[r²SCAN] Au2AgInSn4 in P2/m, No. 10, constrained to the Au2CuInSn4 lattice: density of states within about 0.2 eV of the Fermi level = 0.399 states/eV per atom
[GGA-PBE] VWN2 in Imm2, No. 44, -3% axial strain in the [100] direction: density of states within about 0.2 eV of the Fermi level = 0.505 states/eV per atom, mean Fermi velocity = 4.134 10⁵ m/s, energy relative to the unstrained cell = 17.41 meV/atom, uniaxial stress, positive in tension = -19.91 GPa
[r²SCAN] Fe4STe3 in Pmm2: density of states within about 0.2 eV of the Fermi level = 0.647 states/eV per atom, spin polarisation near the Fermi level = 16.42 %, largest spin moment on one atom = 2.612 μB
[PBE+D3(BJ)] BiP2 in P21/m, No. 11: density of states within about 0.2 eV of the Fermi level = 0.307 states/eV per atom
[PBE+D3(BJ)] hafnium trichloride in P63/mcm, No. 193, at p = 2 GPa (remark: doubtful): density of states within about 0.2 eV of the Fermi level = 0.350 states/eV per atom
[GFN1-xTB (tight binding)] PbSi3C2Ge2 in Cmm2, -2% uniaxial strain along [001]: density of states within about 0.2 eV of the Fermi level = 0.269 states/eV per atom, energy relative to the unstrained cell = 2.546 meV/atom, uniaxial stress, positive in tension = -2.162 GPa
[r2SCAN+D3(BJ)] MoReSTe3 in P3m1, No. 156, at p = 2 GPa: density of states within about 0.2 eV of the Fermi level = 0.539 states/eV per atom
[r²SCAN] MnCoNi in P3m1 (remark: doubtful): density of states within about 0.2 eV of the Fermi level = 1.630 states/eV per atom, mean Fermi velocity = 2.611 10⁵ m/s
[GGA-PBEsol] niobium dioxide, sheet, +1.6% uniaxial strain along the shortest lattice vector, other dimensions fixed (remark: doubtful: the cells may differ in a second way, such as a distortion that only some of them made, so their differences needn't come from the stated change): density of states within about 0.2 eV of the Fermi level = 0.667 states/eV per atom, energy relative to the unstrained cell = 2.327 meV/atom, uniaxial stress, positive in tension = 2.840 N/m
[GGA-PBEsol] C11b NbSi2 in I4/mmm: density of states within about 0.2 eV of the Fermi level = 0.313 states/eV per atom, mean Fermi velocity = 6.682 10⁵ m/s, shear modulus (Hill average) = 141.1 GPa, Young's modulus (Hill average) = 336.9 GPa, elastic constant C11 = 271.3 GPa, elastic constant C12 = 148.8 GPa [experiment: NbSi2 (P6222): shear modulus = 153.2 GPa (single crystal, resonant ultrasound spectroscopy), Young's modulus = 362 GPa]
[GGA-PBEsol] VAsBr, sheet, +3% biaxial strain in its plane: density of states within about 0.2 eV of the Fermi level = 0.861 states/eV per atom, spin polarisation near the Fermi level = -35.89 %, largest spin moment on one atom = 0.397 μB, energy relative to the unstrained cell = 15.59 meV/atom, mean in-plane stress, positive in tension = 2.557 N/m
[SCAN] HfMoVC2 in R3m, No. 160: density of states within about 0.2 eV of the Fermi level = 0.279 states/eV per atom
[GGA-PBE] ScBiFe2O6 in R3, no spin: density of states within about 0.2 eV of the Fermi level = 0.878 states/eV per atom
[r²SCAN] NbW2CN2 in Cm: density of states within about 0.2 eV of the Fermi level = 0.289 states/eV per atom
[revTPSS] CoMo in Pm-3m, No. 221: density of states within about 0.2 eV of the Fermi level = 1.038 states/eV per atom, spin polarisation near the Fermi level = 2.50 %, largest spin moment on one atom = 1.594 μB
[GGA-PBE] CdAl5 in P2/m, No. 10 (remark: doubtful: the k-mesh, or the interpolation on it, may be too coarse): density of states within about 0.2 eV of the Fermi level = 0.387 states/eV per atom